Calculated properties

According to GW (G₀W₀@PBE), InScN2 [P3m1] (-1% biaxial strain in the (0001) plane) has a calculated band gap of 2.2 eV.

At the GW (G₀W₀@LDA) level, GeSiC2 [P-4m2] (-2.25% biaxial strain in the (001) plane, other dimensions held) shows a calculated direct band gap of 2.779 eV.

According to PBE, Al5Cr [P6322, hexagonal] (-0.75% biaxial strain parallel to (0001)) has a calculated band gap of 0.0 eV.

According to GW (G₀W₀@PBE), LiBaP [P-6m2] (on the lattice of LiBaAs) has a calculated band gap of 1.2 eV.

According to LDA, a 2D sheet of VOCl (vanadium oxymonochloride) (isotropic in-plane strain of +1.2%) has a density of electronic states g(E) within roughly 0.2 eV on either side of the Fermi level of 0.853 states/eV per atom, a near-EF spin polarization of 94.79 % and a highest spin moment of any atom of 1.469 μB.

At the r2SCAN level, Heusler Ga2IrLi (-3% biaxial strain parallel to (001)) shows a density of electronic states g(E) within roughly 0.2 eV on either side of the Fermi level of 0.357 states/eV per atom, a mean magnitude of the group velocity on the Fermi surface of 8.383 10⁵ m/s and a mean in-plane normal stress in the tension-positive convention of -0.879 GPa.

At the PBEsol level, InTi2C [P63/mmc, hexagonal] (+0.75% biaxial strain parallel to (11-20)) shows a calculated band gap of 0.0 eV. Experiment gives unstrained InTi2C (P63/mmc) a band gap of 0 eV (a metal, no gap).

According to PBEsol, TiSiC2 [Pmm2, orthorhombic] has a ΔEf of 0.3 eV/atom.

At the PBE level, Pt3Fe3ScP4 [Amm2, orthorhombic] (ferromagnetic order) shows a mean atomic volume of 13 Å³ per atom.

At the PBE level, PtMoS4 [P-6m2, hexagonal] shows a density of electronic states g(E) within roughly 0.2 eV on either side of the Fermi level of 0.498 states/eV per atom.

According to r2SCAN, AlCd2AgTe4 [P1, triclinic] has a ΔEf of -0.5 eV/atom.

According to PBE+D3(BJ), TiReSe4 [P-6m2] has a mean atomic volume of 20 Å³ per atom.

At the rev-vdW-DF2 level, MgSnSe2 [P4mm, tetragonal] shows a mean atomic volume of 27 Å³ per atom.

At the PET-OMAD-S (machine-learned potential) level, NbP (niobium monophosphide) [I41md, tetragonal] (ε = -3% along [110], all other strain components zero) (remark: without LO-TO splitting) shows a maximum zone-center phonon frequency (no LO-TO splitting) of 421 cm⁻¹. As measured, unstrained NbP (I41md) has a highest zone-centre phonon of 391 cm⁻¹ (single crystal, Raman at room temperature).

According to PBEsol, Ti2NiZn [P4/mmm] (on the lattice of Mn2NiZn) has a density of electronic states g(E) within roughly 0.2 eV on either side of the Fermi level of 1.069 states/eV per atom and a mean magnitude of the group velocity on the Fermi surface of 2.334 10⁵ m/s.

According to PBEsol, Cd2ZrSnO6 [P4/mmm] has a ΔEf of -1.7 eV/atom.

According to PBE, TiFeTe [F-43m] has a mean atomic volume of 17 Å³ per atom.

According to PBE, WHfS4 [Cmmm, orthorhombic] (under an applied pressure of 1 GPa) has a density of electronic states g(E) within roughly 0.2 eV on either side of the Fermi level of 0.711 states/eV per atom.

At the LDA level, Al5Ta [R-3c, rhombohedral] (uniaxial [0001] strain of +0.75%) shows a mean atomic volume of 16 Å³ per atom.

At the PBE level, Cu2CoSnS4 [Fmm2] (+3% uniaxial strain along [001]) shows a mean atomic volume of 20 Å³ per atom. In the lab, unstrained Cu2CoSnS4 (I-42m) shows a volume of 19.63 Å³/atom (diffraction).

At the PBE level, β-Sn [I41/amd] (-0.8% uniaxial strain along [110]) shows a lattice parameter along the a axis of 5.918 Å, a unit-cell edge length c of 3.233 Å, a density ρ of 6.964 g/cm3, an average distance from each atom to its closest neighbor of 3.067 Å, a shortest Sn–neighbor distance in the first coordination shell of 3.067 Å and a longest center-to-vertex distance in the Sn coordination polyhedron of 3.233 Å. In experiments on unstrained Sn (white, tetragonal, I41/amd), the density is 7.287 g/cm³. In experiments on unstrained Sn (β, I41/amd), a = 5.831, c = 3.182 Å.

At the PBE level, a 2D sheet of W2Se3S (remark: doubtful) shows a VBM depth below vacuum of 5.4 eV.

At the PBE level, GeSi3C [R3m, rhombohedral] (+2.4% biaxial strain parallel to (0001)) shows a mean atomic volume of 18 Å³ per atom.

According to PBE, Ga3P2As [Cc, monoclinic] has a ΔEf of -0.4 eV/atom.

At the PBEsol level, YHfFe4 [F-43m] (spins ferromagnetic) shows a net spin moment of 1.0 Bohr magnetons per atom.

At the PBEsol level, Mn2BiSbO6 [R3, rhombohedral] (ferromagnetic (0001) sheets with alternating magnetization) shows a highest spin moment of any atom of 4.068 μB.

According to PBE, Ga2Al2GeO8 [Cm] (+0.8% biaxial strain in the (001) plane) has a longest center-to-vertex distance in the Al coordination polyhedron of 2.016 Å and a perpendicular strain ε⊥ along the (001) normal of -0.501 %.

At the PET-OMAD-S+D3(BJ) (machine-learned potential) level, AlBNP [P-6m2, hexagonal] shows a lowest optical-branch frequency at the BZ center (negative for an imaginary mode) of 74.84 cm⁻¹.

At the PBEsol level, W2SrBaO6 [P4/mmm, tetragonal] shows a mean atomic volume of 13 Å³ per atom.

At the MACE-MPA-0 (machine-learned potential) level, InCu2ScS4 [I-4, tetragonal] ((100)-plane biaxial strain: +1.5%, cell clamped out of plane) shows an energy relative to the unstrained structure of 3.990 meV atom⁻¹ and a mean in-plane normal stress in the tension-positive convention of 1.905 GPa.

According to PBE, TaHfC2 [P4/mmm, tetragonal] has a bulk elastic modulus of 283 GPa.

According to r2SCAN+rVV10, Pt2MoTaSe8 [P-6m2, hexagonal] (uniaxial [1-100] strain of -1.6%) has an average Poisson strain of 0.381 %.